With hybrid DFT (HSE06), we obtain for a two-dimensional crystal of Si3H (H → Br in the outermost H layer) a computed band-gap energy of 1.58 eV.
Calculations on the (11-20) surface of Pb2TeS (R-3m) (4.4 Å film) with HSEsol yield a VBM depth below vacuum of 5.27 eV.
With DFT-PBE, we obtain for the RuWAl (11-20) surface (P3m1, trigonal) (4.2 Å thick) a workfunction of 3.96 eV.
Calculations on ordered Ge0.25Sn0.75O2 (P2/m, monoclinic) with DFT-PBEsol yield a mean atomic volume of 11.5 Å^3/atom.
Calculations on a neutral missing O atom (v_O) in rhombohedral AlBiO3 (R3c, rhombohedral) (pure-element reservoirs, 40-atom supercell) with SevenNet-0+D3(BJ) (machine-learned potential) yield a defect formation energy of 5.53 eV.
With DFT-PBEsol, we obtain for the NiCoRu2 (110) surface (Pmmm, orthorhombic) (8.4 Å thick) a workfunction of 5.22 eV.
With DFT-PBE, we obtain for a thin film exposing the (001) face of ZrSi2 (around 9 angstroms thick, outermost zirconium swapped out for titanium) an average nearest-neighbour interatomic distance of 2.514 Å, a separation of the outermost nuclei along the surface normal of 7.636 Å and a nearest-neighbor distance between a substituted site and the rest of the film of 2.567 Å.
With DFT-PBEsol, we obtain for the (111) surface of W (Pm-3n) (4.0 Å film) a density of states within about 0.2 eV of the Fermi energy of 1.485 states/eV per atom.
Calculations on the WHfO4 (010) surface (Cmmm, orthorhombic) (3.5 Å thick) with DFT (r2SCAN) yield a density of states within about 0.2 eV of the Fermi energy of 0.388 states/eV per atom.
With PW91, we obtain for LiPSe2 (Cc) a mean atomic volume of 21.9 Å^3/atom.
Calculations on the ScCuSe2 (110) surface (I-42d, tetragonal) (8.0 Å thick) with rev-vdW-DF2 yield a VBM depth below vacuum of 5.94 eV.
With HSE06@PBE, we obtain for a two-dimensional crystal of WSeTe (+1.2% in-plane biaxial strain) a computed maximum gap around the Fermi energy of 1.884 eV and a computed energy gap between occupied and unoccupied states of 1.884 eV.
With MACE-MPA-0 (machine-learned potential), we obtain for zinc blende CdO a bulk modulus of 89 GPa. In experiments on CdO (Fm-3m), the bulk modulus is 140 GPa.
With DFT-PBEsol, we obtain for a thin film exposing the (100) face of ordered Hf0.5Zr0.5Si (thickness: approx. 11 Å, indexing: ordered cell, substitution: Sc for outermost Zr) a computed band-gap energy of 0.00 eV.
Calculations on Ag6LiNaI8 (F-43m, cubic) with SCAN yield a computed band-gap energy of 2.20 eV.
Calculations on Al3Ag2 (C2/m, monoclinic) with DFT-PBE yield a density of states within about 0.2 eV of the Fermi energy of 0.300 states/eV per atom.
With PBE+SOC, we obtain for the rock salt LaSe (001) surface (15.3 Å thick) a workfunction of 2.50 eV.
Calculations on SnZnO3 (C2/m, monoclinic) with DFT-PBE yield a heat of formation of -1.49 eV per atom.
With DFT-PBE, we obtain for a neutral missing O atom (v_O) (next to 2 Ge and 1 Si) in SnGe2SiO8 (Cmm2, orthorhombic) (24-atom simulation cell) an average displacement of first-nearest-neighbor atoms away from the defect site of 0.046 Å and a maximum displacement of a host atom from its unrelaxed position of 0.526 Å.
With DFT (LDA), we obtain for a neutral Mo-on-Te antisite defect (Mo_Te) in ordered MoS1.5Te0.5 (P3m1, trigonal) (pure-element reservoirs, 24-atom supercell) (remark: doubtful: it includes the strain energy of another functional's geometry) a defect formation energy of 4.31 eV.
With DFT-PBEsol, we obtain for a two-dimensional crystal of Pt3S3TeSe2 (remark: doubtful) an E_vac − E_CBM of 3.87 eV.
Calculations on a neutral H interstitial in TiTaSi4 (Amm2) (30-atom cell) with r2SCAN+SOC yield a density of states within about 0.4 eV of the Fermi energy of 0.392 states/eV per atom.
Calculations on a two-dimensional crystal of tetradymite-type Sb2SeTe2 (number of layers: 3) with hybrid DFT (HSE06) yield a computed E_g (direct) of 0.464 eV. Experiment gives bulk Sb2SeTe2 (R-3m) a band gap of 0.34 eV (296 K, optical transmission).
Calculations on the InNaCs2Cl6 (110) surface (Fm-3m, cubic) (7.4 Å thick) with PBEsol+D3 (remark: doubtful: it includes the strain energy of another functional's geometry) yield a γ_surf of 0.36 J m⁻².